Simulation summary

HSE06+BSE gives α-PbO2-type GeO₂ (under biaxial strain of -1% in the (010) plane) a BSE refractive index at 589 nm of 1.986. Measurements on unstrained GeO2 (amorphous) find a refractive index of 1.61 (at 587.1 nm).

HSE06+BSE gives monoclinic O₂Zr in P2₁/c (+2.25% shear, axes [100] and [010]) a BSE refractive index at 589 nm of 2.293. When unstrained O2Zr (baddeleyite, P21/c) is measured, the refractive index is 2.2 (at 589 nm).

G0W0+BSE predicts that IO₆PbSc in P312 (fixed GaPbIO₆ cell) has a BSE refractive index at 589 nm of 2.001.

HSE06+BSE predicts that orthorhombic OPb (at 2 GPa) has a BSE refractive index at 589 nm of 2.965. Experimentally, OPb (Pbcm) at ambient pressure has a refractive index of 2.61 (mineral optics).

G0W0+BSE gives B₂N₃Sc in P6₃/m a BSE refractive index at 589 nm of 2.777.

HSE06+BSE gives B1 AlN (+0.75% axial strain in the [001] direction) a BSE refractive index at 589 nm of 2.367. Experiment gives unstrained AlN (wurtzite, P63mc) a refractive index of 2.25 (at 400 nm).

HSE06+BSE predicts that HfO₃Zn in R-3 has a BSE refractive index at 589 nm of 2.159.

HSE06+BSE predicts that KNbO3 in Pm-3m (at 8 GPa) has a BSE refractive index at 589 nm of 2.565. As measured, KNbO3 (Amm2) at ambient pressure has a refractive index of 2.2 (single crystal, at 633 nm).

G0W0+BSE predicts that Al₂Ge₂O₇ in C2/m (at 9 GPa) has a BSE refractive index at 589 nm of 1.751.

HSE06+BSE gives BeCaHP in P3m1 a BSE refractive index at 589 nm of 3.306.

HSE06+BSE gives LaO₆SbZr in P312 a BSE refractive index at 589 nm of 2.062.

HSE06+BSE gives O₇Ti₂Tl₂ in C2/m a BSE refractive index at 589 nm of 2.361.